DFT results

DFT (PBE) predicts that Ti4Ir5Ni (P4/mmm) has a density of 13.70 g/cm³, an avg. NN distance r<sub>NN</sub> of 2.643 Å, a unit-cell edge length a of 3.186 Å, a cell length c of 14.47 Å and a mean distance between the Ir site and its first-shell neighbors of 2.831 Å. DFT (PBE) gives Ag2AlGaSe4 (I-4) a density of 5.114 g/cm³, an avg. NN distance r<sub>NN</sub> of 2.492 Å, a unit-cell edge length a of 6.039 Å, a cell length c of 11.19 Å and a mean distance between the selenium site and the 4 closest atoms of 2.557 Å. DFT-LDA gives NbPt<sub>2</sub>Si<sub>3</sub> (Pmc2<sub>1</sub>, no. 26) a density of 10.53 g/cm³, an avg. NN distance r<sub>NN</sub> of 2.443 Å, a unit-cell edge length a of 3.545 Å, a cell parameter along the b axis of 9.243 Å, a cell length c of 5.461 Å and a mean distance between the niobium site and the 10 closest atoms of 2.698 Å. DFT (PBEsol) predicts that LaLu3O6 (P3m1) has a density of 9.442 g/cm³, an avg. NN distance r<sub>NN</sub> of 2.256 Å, a unit-cell edge length a of 3.653 Å, a cell length c of 11.56 Å and a mean distance between the Lu site and its first-shell neighbors of 2.244 Å. r2SCAN meta-GGA gives NaAsNBr (R3m) a density of 4.627 g/cm³, an avg. NN distance r<sub>NN</sub> of 2.426 Å, a unit-cell edge length a of 3.399 Å, a cell length c of 20.65 Å and a mean distance between the bromine site and the 6 closest atoms of 2.908 Å. r2SCAN meta-GGA gives KInP<sub>2</sub>S<sub>7</sub> (C2, no. 5) ((010) biaxial strain, ε = +3%) a density of 2.489 g/cm³, an avg. NN distance r<sub>NN</sub> of 2.203 Å, a shortest center-to-vertex distance in the P coordination polyhedron of 2.009 Å, a longest P–X distance (X = first-shell neighbor) of 2.172 Å and a strain component in the direction normal to (010) of -1.508 %. Experimentally, unstrained KInP2S7 (phase not stated) has a density of 2.686 g/cm³ (single crystal, calculated from X-ray cell). DFT (PBE) gives Co<sub>2</sub>CTe (Pmn2<sub>1</sub>, no. 31) a density of 7.919 g/cm³, an avg. NN distance r<sub>NN</sub> of 2.067 Å, a unit-cell edge length a of 2.927 Å, a cell parameter along the b axis of 6.860 Å, a cell length c of 5.379 Å and a mean distance between the tellurium site and the 4 closest atoms of 2.605 Å. DFT (PBE) gives YSi<sub>2</sub>VO<sub>8</sub> (I-4m2, no. 119) a density of 4.112 g/cm³, an avg. NN distance r<sub>NN</sub> of 1.724 Å, a unit-cell edge length a of 6.650 Å, a cell length c of 5.917 Å and a mean distance between the yttrium site and the 8 closest atoms of 2.279 Å. DFT (PBE) predicts that BaSnHfTiO6 (F-43m) has a density of 7.083 g/cm³, an avg. NN distance r<sub>NN</sub> of 2.178 Å, a unit-cell edge length a of 8.155 Å and a mean distance between the tin site and the 12 closest atoms of 2.884 Å. DFT (PBE) gives LaGd3S6 (P3m1) a density of 5.367 g/cm³, an avg. NN distance r<sub>NN</sub> of 2.793 Å, a unit-cell edge length a of 4.486 Å, a cell length c of 14.25 Å and a mean distance between the S site and its first-shell neighbors of 3.026 Å. PBE+D3(BJ) gives ZrSeTe (R3m, no. 160) a density of 6.150 g/cm³, an avg. NN distance r<sub>NN</sub> of 2.762 Å, a unit-cell edge length a of 3.751 Å and a mean distance between the zirconium site and the 6 closest atoms of 2.801 Å. DFT (PBEsol) predicts that Sn2GeSi3As8 (Pm) has a density of 4.801 g/cm³, an avg. NN distance r<sub>NN</sub> of 2.436 Å, a unit-cell edge length a of 9.519 Å, a cell parameter along the b axis of 3.757 Å, a cell length c of 10.10 Å and a β (conventional cell) of 107.9 °. DFT (PBEsol) gives alpha-TiAu a density of 12.39 g/cm³, an avg. NN distance r<sub>NN</sub> of 2.701 Å, a unit-cell edge length a of 3.304 Å, a cell length c of 6.010 Å and a mean distance between the gold site and the 9 closest atoms of 2.808 Å. In the lab, it shows a = 3.33 Å (TiCu type (B11), room-temperature phase). DFT (PBEsol) gives hafnium zirconate (P2<sub>1</sub>/c, no. 14) a density of 7.369 g/cm³, an avg. NN distance r<sub>NN</sub> of 2.079 Å, a unit-cell edge length a of 5.807 Å, a cell parameter along the b axis of 4.832 Å, a cell length c of 5.806 Å and a β (conventional cell) of 112.6 °. DFT (PBE) predicts that ramsdellite titania (Pnma, no. 62) has a density of 3.761 g/cm³, an avg. NN distance r<sub>NN</sub> of 1.890 Å, a unit-cell edge length a of 9.525 Å, a cell parameter along the b axis of 2.979 Å, a cell length c of 4.971 Å and a mean distance between the titanium site and the 6 closest atoms of 1.986 Å. As measured, TiO2 (Pnma) has a density of 3.87 g/cm³ (TiO2-R (ramsdellite)) and a = 9.459, b = 2.958, c = 4.902 Å (diffraction, on the paper's own axes). DFT (PBEsol) gives Sr3CoFe2O6 (P4/mmm) a density of 5.768 g/cm³, an avg. NN distance r<sub>NN</sub> of 2.078 Å, a unit-cell edge length a of 3.826 Å, a cell length c of 10.41 Å and a mean distance between the cobalt site and the 4 closest atoms of 1.913 Å. rVV10 gives H<sub>2</sub>CoO<sub>2</sub> (C2/m, no. 12) a density of 3.773 g/cm³, an avg. NN distance r<sub>NN</sub> of 1.202 Å, a unit-cell edge length a of 5.669 Å, a cell parameter along the b axis of 3.153 Å, a cell length c of 4.578 Å and a β (conventional cell) of 90.96 °. As measured, H2CoO2 (β, C6 type, P-3m1) has a density of 3.81 g/cm³. rev-vdW-DF2 gives SnMoTe<sub>4</sub> (P2/m, no. 10) a density of 6.986 g/cm³, an avg. NN distance r<sub>NN</sub> of 2.770 Å, a unit-cell edge length a of 6.143 Å, a cell parameter along the b axis of 3.699 Å, a cell length c of 7.621 Å and a β (conventional cell) of 95.59 °. DFT (PBE) predicts that L10 NiCu (P4/mmm, no. 123) has a density of 8.938 g/cm³, an avg. NN distance r<sub>NN</sub> of 2.508 Å, a unit-cell edge length a of 2.508 Å, a cell length c of 3.609 Å and a mean distance between the copper site and the 12 closest atoms of 2.523 Å. r2SCAN meta-GGA gives stannite CZGSe a density of 5.536 g/cm³, an avg. NN distance r<sub>NN</sub> of 2.406 Å, a unit-cell edge length a of 5.580 Å, a cell length c of 11.20 Å and a mean distance between the germanium site and the 4 closest atoms of 2.413 Å. In the lab, it shows a density of 5.549 g/cm³ (stannite, 300 K, X-ray) and a = 5.61, c = 11.047 Å (stannite, 300 K). PBE+D3(BJ) gives AlB5P6 (P-6m2) a density of 2.144 g/cm³, an avg. NN distance r<sub>NN</sub> of 1.939 Å, a unit-cell edge length a of 3.358 Å, a cell length c of 21.16 Å and a mean distance between the phosphorus site and the 3 closest atoms of 1.939 Å. DFT (PBE) predicts that MnGa<sub>4</sub> (Im-3m, no. 229) ((001) biaxial strain, ε = +2.4%) has a density of 6.069 g/cm³, an avg. NN distance r<sub>NN</sub> of 2.458 Å, a shortest center-to-vertex distance in the Ga coordination polyhedron of 2.458 Å, a longest Ga–X distance (X = first-shell neighbor) of 2.458 Å and a strain component in the direction normal to (001) of -1.389 %. DFT (PBEsol) gives spinel mercury thiochromite (-3% [001] uniaxial strain) a density of 5.511 g/cm³, an avg. NN distance r<sub>NN</sub> of 2.385 Å, a shortest center-to-vertex distance in the Cr coordination polyhedron of 2.367 Å, a longest Cr–X distance (X = first-shell neighbor) of 2.386 Å and an average lateral strain of 1.176 %. In the lab, unstrained HgCr2S4 (spinel, Fd-3m) shows a density of 5.32 g/cm³. DFT (PBEsol) predicts that Sr<sub>2</sub>RuTaO<sub>6</sub> (P4/mmm, no. 123) has a density of 7.305 g/cm³, an avg. NN distance r<sub>NN</sub> of 2.113 Å, a unit-cell edge length a of 3.986 Å, a cell length c of 7.916 Å and a mean distance between the tantalum site and the 6 closest atoms of 1.978 Å. DFT (PBEsol) predicts that Nb2Cu (P4/mmm) has a density of 7.887 g/cm³, an avg. NN distance r<sub>NN</sub> of 2.574 Å, a unit-cell edge length a of 4.159 Å, a cell length c of 3.036 Å and a mean distance between the niobium site and the 4 closest atoms of 2.574 Å. DFT (PBEsol) predicts that InAlSb<sub>2</sub> (Pmn2<sub>1</sub>, no. 31) has a density of 5.068 g/cm³, an avg. NN distance r<sub>NN</sub> of 2.695 Å, a unit-cell edge length a of 4.465 Å, a cell parameter along the b axis of 7.718 Å, a cell length c of 7.328 Å and a mean distance between the Sb site and its first-shell neighbors of 2.707 Å. DFT (PBE) gives Al<sub>6</sub>ScInN<sub>8</sub> (R-3m, no. 166) a density of 4.794 g/cm³, an avg. NN distance r<sub>NN</sub> of 2.086 Å, a unit-cell edge length a of 2.978 Å, a cell length c of 58.67 Å and a mean distance between the aluminum site and the 6 closest atoms of 2.072 Å. DFT (PBEsol) gives zinc telluride (F-43m, no. 216) ((001) biaxial strain, ε = +0.8%) a density of 5.696 g/cm³, an avg. NN distance r<sub>NN</sub> of 2.634 Å, a shortest center-to-vertex distance in the Te coordination polyhedron of 2.634 Å, a longest Te–X distance (X = first-shell neighbor) of 2.634 Å and a strain component in the direction normal to (001) of -0.908 %. Experiment gives unstrained ZnTe (F-43m) a density of 5.636 g/cm³ (300 K). DFT (PBEsol) predicts that TaNb<sub>2</sub>P<sub>3</sub> (P3m1, no. 156) has a density of 6.776 g/cm³, an avg. NN distance r<sub>NN</sub> of 2.400 Å, a unit-cell edge length a of 3.350 Å, a cell length c of 23.17 Å and a mean distance between the phosphorus site and the 4 closest atoms of 2.419 Å. DFT (PBEsol) gives YScIn2N4 (Imma) (Imma order with 62% unlike pairs) a density of 6.896 g/cm³, an avg. NN distance r<sub>NN</sub> of 2.308 Å, a unit-cell edge length a of 6.648 Å, a cell parameter along the b axis of 9.284 Å and a cell length c of 6.547 Å. r2SCAN meta-GGA gives Ta<sub>3</sub>SbN<sub>4</sub>O<sub>4</sub> (Cm, no. 8) a density of 7.978 g/cm³, an avg. NN distance r<sub>NN</sub> of 1.944 Å, a unit-cell edge length a of 13.14 Å, a cell parameter along the b axis of 3.846 Å, a cell length c of 6.783 Å and a β (conventional cell) of 107.7 °. rev-vdW-DF2 predicts that Cu<sub>2</sub>SeBr<sub>2</sub> (Pmmm, no. 47) has a density of 4.645 g/cm³, an avg. NN distance r<sub>NN</sub> of 2.371 Å, a unit-cell edge length a of 3.708 Å, a cell parameter along the b axis of 3.762 Å, a cell length c of 9.376 Å and a mean distance between the selenium site and the 4 closest atoms of 2.396 Å.